Calculated properties

Rb₃Mn₂Cl₇ (rubidium manganese chloride) (space group I4/mmm, No. 139) / r2SCAN+DMFT at 600 K with no U on the anions / photon energy at α = 5 × 10⁴ cm⁻¹ for an insulator in DMFT: 5.3 eV / solar absorptance αs of a 200 nm thick film (DMFT): 0.0 % / α(633 nm) from DMFT: 0.0 per μm / DMFT reflectance at 633 nm: 7 % / PM-state gap in the DMFT optical-response calculation: 3.9 eV
orthorhombic CrNdO₃ / r2SCAN+DMFT at 600 K with no U on the anions (remark: 4f levels left out) / photon energy at α = 5 × 10⁴ cm⁻¹ for an insulator in DMFT: 2.6 eV / DMFT solar absorptance of an insulating film 200 nm thick: 16 % / α(633 nm) from DMFT: 0.0 per μm / DMFT reflectance at 633 nm: 17 % / PM-state gap in the DMFT optical-response calculation: 2.1 eV [experiment: optical gap = 3.1 eV (at room temperature, from a Tauc plot of absorption, on a polycrystal)]
CoCa₂Si₂O₇ (space group P4̄2₁m, No. 113) / PBEsol+DMFT at 600 K with no U on the anions / photon energy at α = 5 × 10⁴ cm⁻¹ for an insulator in DMFT: 5.2 eV / α(633 nm) from DMFT: 0.0 per μm / DMFT reflectance at 633 nm: 8 % / PM-state gap in the DMFT optical-response calculation: 3.1 eV / DMFT solar absorptance of an insulating film 200 nm thick: 0.00 %
alpha-Fe₂O₃ (space group R3̄c, No. 167) / PBEsol+DMFT at 600 K with no U on the anions / photon energy at α = 5 × 10⁴ cm⁻¹ for an insulator in DMFT: 3.1 eV / α(633 nm) from DMFT: 0.0 per μm / DMFT reflectance at 633 nm: 11 % / PM-state gap in the DMFT optical-response calculation: 3.0 eV / solar absorptance αs of a 200 nm thick film (DMFT): 5.1 % [experiment: band gap = 2.2 eV (hematite, direct)]
SrV₂O₆ (strontium vanadium oxide) (space group Pnma, No. 62) / r2SCAN+DMFT at 600 K with no U on the anions / photon energy at α = 5 × 10⁴ cm⁻¹ for an insulator in DMFT: 3.3 eV / solar absorptance αs of a 200 nm thick film (DMFT): 2.7 % / α(633 nm) from DMFT: 0.0 per μm / DMFT reflectance at 633 nm: 16 % / PM-state gap in the DMFT optical-response calculation: 3.3 eV
GaVO₃ (gallium vanadium oxide) (space group R3̄, No. 148) / r2SCAN+DMFT at 600 K with no U on the anions / photon energy at α = 5 × 10⁴ cm⁻¹ for an insulator in DMFT: 1.0 eV / solar absorptance αs of a 200 nm thick film (DMFT): 58.8 % / α(633 nm) from DMFT: 4.3 per μm / DMFT reflectance at 633 nm: 15 %
Ba₈Mn₈O₂₁ (barium manganese oxide) (space group Pm, No. 6) / PBEsol+DMFT at 600 K with no U on the anions / photon energy at α = 5 × 10⁴ cm⁻¹ for an insulator in DMFT: 1.5 eV / α(633 nm) from DMFT: 9.2 per μm / DMFT reflectance at 633 nm: 20 % / PM-state gap in the DMFT optical-response calculation: 0.9 eV / solar absorptance αs of a 200 nm thick film (DMFT): 60.7 %
cavoite (V₃CaO₇) / r2SCAN+DMFT at 600 K with no U on the anions / photon energy at α = 5 × 10⁴ cm⁻¹ for an insulator in DMFT: 2.3 eV / DMFT solar absorptance of an insulating film 200 nm thick: 37 % / α(633 nm) from DMFT: 4.7 per μm / DMFT reflectance at 633 nm: 14 % / PM-state gap in the DMFT optical-response calculation: 1.4 eV